Simulation summary

We ran TM on In₃Pd₂ (space group No. 164) (+2.4% uniaxial strain along [0001], other dimensions held) and found that its density of states within about 0.2 eV of the Fermi level is 0.292 states/eV per atom and its uniaxial stress, positive in tension is 4.282 GPa.
We ran DFT (PBEsol) on BaCdO₂ (space group No. 152) (remark: doubtful) and found that its hole mass (harmonic mean over directions) is 5.317 m_e.
We ran r2SCAN meta-GGA on Y2RuMg (space group P4/mmm) and found that its resistivity at 300 K is 20.6 μΩ cm.
We ran DFT (PBEsol) on Be3ZnS2Se2 (space group R3m) (-3% biaxial strain in the (0001) plane) and found that its calculated smallest direct gap is 2.231 eV.
When FeSi2 (space group P4/mmm) (+2% uniaxial strain along [001]) is calculated with HSEsol, the lowest optical phonon at the zone centre (negative if imaginary) is 234.1 cm⁻¹.
When LiAg3HfSe4 (space group P-43m) is calculated with DFT (PBEsol), the lowest optical phonon at the zone centre (negative if imaginary) is 34.81 cm⁻¹, the mean electronic relative permittivity is 6.292, the long-wavelength refractive index (mean over directions) is 2.508 and the birefringence (extraordinary less ordinary index) is 0.000.
When Mo₂S₈SnTi (space group No. 10) is calculated with HSE06+D3(BJ), the density of states within about 0.4 eV of the Fermi level is 0.186 states/eV per atom, the spin polarisation near the Fermi level is 76.58 % and the largest spin moment on one atom is 1.504 μB.
When Mn2CoAl (space group P4mm) is calculated with r2SCAN meta-GGA (remark: without LO-TO splitting), the highest zone-center phonon is 331 cm-1.
We ran r²SCAN+D4 on Ba₃MgO₄ (space group No. 167) (remark: doubtful) and found that its hole mass (harmonic mean over directions) is 1.242 m_e.
We ran DFT (PBEsol) on AsAuCd (space group No. 156) and found that its volume is 20.8 Å³/atom.
When AgCuSb (space group No. 216) is calculated with LDA (VWN), the calculated band gap is 0.00 eV.
We ran DFT (PBEsol) on NaLiBe2Sb2 (space group P-3m1) (+3.6% uniaxial strain along [11-20]) and found that its lowest optical phonon at the zone centre (negative if imaginary) is 49.79 cm⁻¹.
When AlIn₂N₃ (space group No. 119) (-0.75% biaxial strain in the (001) plane) is calculated with r2SCAN meta-GGA, the strain normal to the (001) plane is 0.919 %.
We ran DFT (PBEsol) on AgAuIn₂Zr₈ (space group No. 12) (+2% biaxial strain in the (001) plane) and found that its density of states within about 0.4 eV of the Fermi level is 0.952 states/eV per atom and its mean in-plane stress, positive in tension is 2.104 GPa.
When Au₄PdY (space group No. 160) is calculated with HSE06 hybrid DFT, the formation energy is -0.59 eV/atom.
We ran MACE-MPA-0 (machine-learned potential) on Sn5Ge2Si3 (space group Imm2) (-2.4% biaxial strain in the (100) plane) and found that its energy relative to the unstrained cell is 8.850 meV/atom and its mean in-plane stress, positive in tension is -2.162 GPa.
We ran PET-OMAD-S (machine-learned potential) on BaMgCd (space group P-6m2) and found that its lowest optical phonon at the zone centre (negative if imaginary) is 72.99 cm⁻¹.
We ran AM05 on ordered Mg₀.₇₅Zn₀.₂₅O (space group No. 12) (-1.5% biaxial strain in the (100) plane) and found that its calculated smallest direct gap is 3.878 eV.
When CaCr₄MnSe₈ (space group No. 216) is calculated with HSE06 hybrid DFT, the volume is 23.1 Å³/atom.
We ran MACE-MPA-0 (machine-learned potential) on ordered Mg₀.₅Cd₀.₅O (space group No. 160) and found that its elastic Debye temperature is 350.0 K.
We ran DFT (PBEsol) on Cu₃Pd₃V₂ (space group No. 21) (remark: not the ground state; doubtful: the cell and its end members may not have kept one structure) and found that its energy of mixing from VPd3 and VCu3 in the I4/mmm structure is -49.10 meV/atom.
When Cs2K3NaH4Cl2 (space group C2) is calculated with r2SCAN meta-GGA, the electron effective mass is 0.61 m_e.
We ran rVV10 on silicon (space group No. 63) and found that its volume is 15.7 Å³/atom. As measured, Si (Fd-3m) has a volume of 20.02 Å³/atom (diffraction).
We ran HSE06+BSE on ordered Rb₀.₅Li₀.₅Cl (space group No. 129) (+0.8% uniaxial strain along [001]) and found that its binding energy of the lowest direct exciton is 0.886 eV, its energy of the lowest bright exciton is 5.530 eV and its refractive index at 589 nm with excitons is 1.744.